compound  space group  functional  atomic volume [Å³/atom]  observed
LaNiRu  Imma, orthorhombic  PBEsol  17.0  -
SrSiO3  Pm-3m  r²SCAN  9.8  SrSiO3 (C2/c): volume = 14.87 Å³/atom (293 K, diffraction)
Ba3GeO  Pbcm  r2SCAN+rVV10  30.4  -
La3NbO7  Cmcm, orthorhombic  HSE06  14.9  volume = 15.01 Å³/atom (diffraction)